First-principles data

DFT (PBEsol) predicts that B2 CsBr has a density of 4.609 g/cm³, a mean distance to the nearest neighbour of 3.679 Å, a lattice constant a of 4.248 Å and a mean distance from the Cs site to its 8 nearest neighbours of 3.679 Å. When it is measured, the density is 4.44 g/cm³ (Tl-activated scintillator) and a = 4.29 Å (CsCl type (B2), 298 K).
DFT (PBEsol) predicts that La2GeSiO7 (Cm) has a density of 4.905 g/cm³, a mean distance to the nearest neighbour of 1.814 Å, a lattice constant a of 7.312 Å, a lattice constant b of 9.513 Å, a lattice constant c of 4.866 Å and a β of the conventional cell of 101.1 °.
DFT (PBEsol) gives Sr2HfTaO6 (P4/mmm) a density of 7.831 g/cm³, a mean distance to the nearest neighbour of 2.183 Å, a lattice constant a of 5.740 Å, a lattice constant c of 4.058 Å and a mean distance from the Ta site to its 6 nearest neighbours of 2.009 Å.
DFT (PBE) gives Bi (P4/nmm) a density of 9.953 g/cm³, a mean distance to the nearest neighbour of 3.275 Å, a lattice constant a of 4.610 Å, a lattice constant c of 3.281 Å and a shortest distance from Bi to another atom of 3.275 Å. When Bi (rhombohedral, R-3m) is measured, the density is 9.78 g/cm³ (293 K).
rev-vdW-DF2 gives 1T-FeCl2 (P-3m1) (relaxed from the octahedral 1T phase) a density of 3.465 g/cm³, a mean distance to the nearest neighbour of 2.449 Å, a lattice constant a of 3.472 Å, a lattice constant c of 5.819 Å and a shortest distance from Fe to another atom of 2.449 Å. In the lab, FeCl2 (CdCl2 type, R-3m) shows a density of 3.22 g/cm³ (calculated from X-ray cell).
DFT (PBE) predicts that BiLiTe2 (R3m) has a density of 5.026 g/cm³, a mean distance to the nearest neighbour of 2.866 Å, a lattice constant a of 5.117 Å, a lattice constant c of 20.59 Å and a mean distance from the Bi site to its 4 nearest neighbours of 3.011 Å.
DFT (PBEsol) gives ScTe (P6_3/mmc) (initialized in the P63/mmc phase) a density of 5.909 g/cm³, a mean distance to the nearest neighbour of 2.871 Å, a lattice constant a of 4.054 Å, a lattice constant c of 13.63 Å and a shortest distance from Sc to another atom of 2.847 Å. Measurements on it find a = 4.097, c = 13.602 Å (293 K, diffraction). Measurements on ScTe (hexagonal, P63/mmc) find a density of 5.65 g/cm³ (298 K).
PBE+D3(BJ) gives Te (C2/m) a density of 6.752 g/cm³, a mean distance to the nearest neighbour of 3.128 Å, a lattice constant a of 7.651 Å, a lattice constant b of 4.447 Å, a lattice constant c of 5.533 Å and a β of the conventional cell of 90.24 °. As measured, Te (rhombic) has a density of 6.24 g/cm³ (293 K).